Computed values

Crystal	Space group	Case	Theory	Formation energy from the elements [eV per atom]	observed
Ni$_2$Pd$_3$	C2/m, #12	-	r2SCAN	0.02	-
InNbTe$_3$	P$\bar{1}$, #2	-	r2SCAN+rVV10	-0.47	-
HoOF	R-3m	-	r2SCAN+rVV10	-4.34	formation enthalpy -1220 kJ/mol (powder, 298 K, oxide melt drop solution calorimetry)
SrNi2N2	I41/amd	-	r2SCAN	-0.06	-
IrO(AsO$_4$)	Pnna, #52	-	r2SCAN+rVV10	-0.95	-
Hf2TiN4	P63/mmc	-	r2SCAN	-1.79	-
VSb$_3$S$_6$	P2$_1$/m, #11	-	r2SCAN+rVV10	-0.53	-
Ni$_2$SeS	P$\bar{4}$, #81	-	r2SCAN+rVV10	-0.33	-
SiCO4	C2	-	r2SCAN+rVV10	-2.19	-
AgAu$_6$Zn$_2$Al	P4/mmm, #123	-	r2SCAN+rVV10	-0.20	-
ScTi$_4$Co$_3$Pd$_{12}$	R3m, #160	-	r2SCAN	-0.57	-
Li2Ti3Sb2Te2	P-3m1	-	r2SCAN	-0.73	-
Mn$_3$PtGa$_2$	P$\bar{6}$m2, #187	-	r2SCAN	-0.39	-
TaMo$_2$N$_3$	P$\bar{6}$m2, #187	-	r2SCAN	-0.75	-
orthorhombic gallium ferrite	Pna2$_1$, #33	-	HSE06	-1.85	-
ScGaO	P2/c	no spin	r2SCAN	-2.29	-
Si$_3$BP$_5$	C222, #21	-	r2SCAN+rVV10	-0.14	-
Fe2SeS2	P-1	-	r2SCAN+rVV10	-0.45	-
LaBiPdS$_5$	P2$_1$, #4	-	r2SCAN+rVV10	-0.99	-
WOs$_7$	P$\bar{6}$m2, #187	-	r2SCAN	-0.04	-
Pd$_5$Te$_3$	C222$_1$, #20	-	r2SCAN+rVV10	-0.28	-
Ba$_2$AgAu$_6$	P2/m, #10	-	r2SCAN	-0.55	-
SrW$_2$Ni	I4/mmm, #139	-	r2SCAN	0.30	-
Ti8OsCu2Te	P2/c	-	HSE06+D3	-0.34	-